Formula, Space group, Case, lab value, Theory, Remark, Result
CsAg3O2, P-3m1, "+1.6% biaxial strain in the (0001) plane, other dimensions held", -, PBEsol, -, calculated smallest direct gap 1.544 eV
klockmannite CuSe, P63/mmc, -, formation enthalpy = -39.5 kJ/mol (298 K), PET-OMat-S (machine-learned potential), doubtful: it includes the strain energy of another functional's geometry, formation energy -0.11 eV/atom
monoclinic Cu2InGaO4, C2/m, -, -, MACE-MPA-0 (machine-learned potential), -, lowest optical phonon at the zone centre (negative if imaginary) 83.61 cm⁻¹
rhombohedral ordered In0.5Al0.5Sb, R3m, "+1.5% biaxial strain in the (0001) plane, other dimensions held", -, PBE, -, mean electron effective mass 0.03 m_e
Y2Al3BN6, Cm, -, -, GLLB-SC, -, mean electron effective mass 0.49 m_e
Bi3Sb3SeS2Te6, -, "free-standing 2D crystal, -1.6% biaxial strain in its plane", -, HSE06@PBE, doubtful, electron affinity 3.51 eV
orthorhombic Ca2In2O5, Ima2, "+1% biaxial strain in the (001) plane, other dimensions held", -, r2SCAN, -, calculated band gap 1.36 eV
cubic TaNiSi, F-43m, -, -, SevenNet-0 (machine-learned potential), without LO-TO splitting, highest zone-center phonon frequency 264 cm-1
β-Mo2N, -, +2% biaxial strain in the (001) plane, unstrained Mo2N (I41/amd): volume = 11.76 Å³/atom (diffraction), PBEsol, -, volume 12.0 Å³/atom
monoclinic In2NSb, Cm, -1.2% uniaxial strain along [100], -, PBEsol, -, "energy relative to the unstrained cell 1.010 meV/atom; uniaxial stress, positive in tension -1.005 GPa"
InGaPSb, Pmm2, +1% biaxial strain in the (001) plane, -, PBEsol, -, lattice constant a 4.228 Å; lattice constant b 4.296 Å; lattice constant c 5.970 Å; density 5.165 g/cm³; mean distance to the nearest neighbour 2.529 Å; shortest distance from P to its first shell of neighbours 2.456 Å
CuAu-ordered GaAs0.5P0.5, P-4m2, -1.5% biaxial strain in the (001) plane, "GaAs0.5P0.5 (alloy, F-43m): smallest direct gap = 2.04 eV (polycrystal, 1e+17 carriers per cm³, 300 K, electroreflectance)", PBE0@PBE, -, calculated smallest direct gap 2.700 eV
hexagonal Ru5Pt, P-6m2, -, -, PET-OMAD-S (machine-learned potential), -, bulk modulus 308 GPa
triclinic ScInGaAlN4, P1, P1 order with 56% unlike pairs, -, HSE06, -, calculated band gap 2.92 eV
orthorhombic Fe2CoPt, Cmcm, -, -, EAM (force field), without LO-TO splitting, highest zone-center phonon frequency 319 cm-1
rhombohedral YSc2Ga2N5, R-3m, -, -, PET-MAD-S 1.6 (machine-learned potential), -, formation energy -1.31 eV/atom
cubic NbCo2, Fd-3m, -, -, WC, -, density of states within about 0.2 eV of the Fermi level 1.548 states/eV per atom
monoclinic Hf2ZrTiS8, P2/m, -, -, PBE, -, hole mass (harmonic mean over directions) 0.584 m_e
monoclinic ordered GeS0.2Te0.8, Cm, +1.2% biaxial strain in the (001) plane, -, r2SCAN, -, volume 27.0 Å³/atom
tetragonal Co5Pt3Ni2, P4/mmm, -, -, PET-OMat-S (machine-learned potential), -, elastic constant C44 132.1 GPa; Poisson's ratio (Hill average) 0.172; longitudinal speed of sound in a polycrystal 4.402 km/s; transverse speed of sound in a polycrystal 2.772 km/s; elastic Debye temperature 392.2 K
rhombohedral ordered RuGe0.25Si0.75, R3, -, -, PBEsol0, "doubtful: the step to a band edge, which was taken from another method's bands, may not hold here", calculated smallest direct gap 1.361 eV
face-centered cubic Rh, -, -, volume = 13.75 Å³/atom (diffraction), PET-OMAD-S (machine-learned potential), -, volume 13.5 Å³/atom
VTe2, -, "free-standing 2D crystal, on the lattice of CrTe2", -, PBEsol, -, calculated band gap 0.00 eV
rock salt TaC, Fm-3m, -, volume = 11.04 Å³/atom (diffraction), PBE, -, volume 11.2 Å³/atom